Simulation summary

With r2SCAN, we obtain for the (0001) rhombohedral Y2AuAl6Si4 surface (R-3m) (Al-terminated, with Si beneath) a work function φ of 4.14 eV.
With r2SCAN, we obtain for the (0001) hexagonal Ti2Co3Si surface (P63/mmc) (Ti-terminated, with Si beneath) a work function φ of 3.98 eV.
Experiment gives NbSe2 (P63/mmc) a work function of 5.9 eV. Calculations on the (0001) surface of 4H-NbSe2 (P-6m2) (ending in Se over Nb, Se, Se, Nb, Se and Se) with r2SCAN+rVV10 yield a work function φ of 5.63 eV.
With r2SCAN, we obtain for the (100) monoclinic La2MgCo surface (C2/m) (terminated by half a plane of Mg, with La beneath) a work function φ of 3.19 eV.
With r2SCAN, we obtain for the (110) tetragonal LaIr2B2C surface (I4/mmm) (LaB2C-terminated, with 2 Ir beneath) a work function φ of 3.06 eV.
Calculations on the (101) tetragonal MnIr4 surface (I4/m) (terminated by half a plane of Mn, with Ir beneath) with r2SCAN yield a work function φ of 4.64 eV.
With r2SCAN, we obtain for the (101) tetragonal Ba2IrO4 surface (I4/mmm) (terminated by half a plane of Ba, with O beneath) a work function φ of 1.57 eV.
Calculations on the (11-21) hexagonal SmRhIn surface (P-62m) (RhIn-terminated, with Sm beneath) with r2SCAN yield a work function φ of 3.92 eV.
With r2SCAN, we obtain for the (001) surface of Sr2Pt4Ga3Al (P-4m2) (ending in Ga over 2 Pt) a work function φ of 4.63 eV.
With r2SCAN, we obtain for the (100) surface of Hf3Ge2 (P4/mbm) (ending in half a plane of Hf over Ge) a work function φ of 3.74 eV.
Calculations on the (100) orthorhombic CoRu surface (Pmma) (CoRu-terminated, with CoRu beneath) with r2SCAN yield a work function φ of 4.86 eV.
Calculations on the (011) orthorhombic SrLaPt2 surface (Amm2) (Sr-terminated, with Pt beneath) with r2SCAN yield a work function φ of 2.04 eV.